Simulation summary

* hafnium mercury nitride (Hf3Hg2N2) (R-3m, No. 166), compare: mixture: DFT (PBEsol) volume in PBEsol 15.53 Å³ per atom, formation energy in PBEsol -1.141 eV per atom
* ordered CaTe0.5Se0.5 (P63/mmc, No. 194): r2SCAN+rVV10 volume 29 Å³/atom
* chromium tetraboride (CrB4) (Pnnm, No. 58): revTPSS volume 7 Å³/atom; vs experiment: CrB4 (Immm): volume 7.45 Å³/atom (diffraction)
* ordered LiBaSr0.5Ca0.5SiN3 (Cc, No. 9): DD-r2SCANH with spin-orbit coupling calculated band gap 3.5 eV
* Cd4(NO3)F7 (Pcca, No. 54): HSE06+D3 calculated least direct gap 3.55 eV, calculated band gap with spin-orbit coupling 3.55 eV, density 5.68 g/cm³, energy above competing phases 22 meV/atom
* manganese iron tantalum nitride (Mn3FeTa2N6) (P21, No. 4), neutral missing Ta atom (VTa), Ta-rich: r2SCAN meta-GGA defect formation energy 4.6 eV
* Sn(NO3)4 (P21/c, No. 14): r2SCAN+rVV10 volume 13 Å³/atom
* (11-20) ordered Mg0.8Cd0.2Te surface (P3m1, No. 156): r2SCAN+rVV10 surface energy 0.4 J/m2
* cadmium indium telluride (CdIn2Te4) (I-42m, No. 121): r2SCAN+rVV10 energy of formation -0.5 eV/atom
* LiSr5GdMg5O12 (P21/m, No. 11): r2SCAN meta-GGA density 4.88 g/cm³, energy above competing phases 89 meV/atom, cohesive energy 5.29 eV/atom
* SiO2 (I41/amd): r2SCAN meta-GGA (remark: with most of the surface rearranged) mean surface energy of the equilibrium shape 0.69 J/m², share of the equilibrium shape on its main form of face 79 %, flatness of the equilibrium shape 1, elongation of the equilibrium shape 2.32, sphericity of the equilibrium shape 0.78, formation energy of a 5 nm particle -2.868 eV per atom; vs experiment: SiO2 (amorphous): mean surface energy 0.259 J/m² (296 K, heat of solution)
* cobalt gallium boride (Co21Ga2B6) (Fm-3m, No. 225): r2SCAN meta-GGA net moment 0.9 μB/atom
* Cu2SiO3 (P63/m, No. 176): r2SCAN meta-GGA volume 13 Å³/atom
* CsIr(SO4)2 (P-3, No. 147): HSE06 hybrid DFT net moment 0.0 μB/atom
* C15 Laves phase BaPd2 (Fd-3m, No. 227): r2SCAN meta-GGA net moment 0.0 μB/atom
* zirconium indium telluride (Zr2In5Te2) (I4/mmm, No. 139), no spin: r2SCAN+rVV10 volume 25 Å³/atom